[HSE06+D3(BJ)] triclinic C8H7BrO2 (#2): electron effective mass = 6.86 m_e
[GGA-PBEsol] monoclinic BaSrMgGa2P4 (#8): formation energy = -0.7 eV/atom
[GGA-PBEsol] Hf2ZrCo4Ge2Si2 (Immm): lowest optical phonon at the zone centre (negative if imaginary) = 87.69 cm⁻¹
[rVV10] tetragonal HfSiS (#129): calculated band gap = 0.0 eV [expt.: band gap = 0 eV (PbFCl-type tetragonal, metallic, no gap)]